Simulation summary

compound & space group & case & functional & average volume per atom [Å3/atom] & expt. \\
\hline
CaSnWO6 & P312 & - & r²SCAN+D3(BJ)-ATM & 13.2 & - \\
orthorhombic Sc3InAl2N6 & Pmmm & - & r²SCAN & 10.7 & - \\
tetragonal CsLi2TeI & I4mm & - & PET-OMAD-S (machine-learned potential) & 32.3 & - \\
tetragonal LaCuIn3 & I4mm & - & PET-MAD-S 1.6 (machine-learned potential) & 23.5 & - \\
chalcopyrite CdGeAs2 & I-42d & +1.5% uniaxial strain along [110] & GGA-PBEsol & 25.1 & - \\
NiPt5Rh2 & I4/mmm & - & GGA-PBEsol & 14.2 & - \\
trigonal Ni2CuAl2 & P3m1 & - & optB88-vdW & 13.6 & - \\
cubic SrCl2 & - & - & optB88-vdW & 28.6 & volume = 28.23 Å³/atom (diffraction) \\
Li5Pd & P-62m & - & PET-MAD-S 1.6 (machine-learned potential) & 16.0 & - \\
rhombohedral NiCu2In4 & R-3m & - & r²SCAN & 19.2 & - \\
rhombohedral BaTiO3 & R3m & +0.8% biaxial strain in the (11-20) plane & LDA & 12.6 & unstrained BaTiO3 (R3m): volume = 12.84 Å³/atom (diffraction) \\
half-Heusler TiCoAs & - & - & SCAN & 14.2 & - \\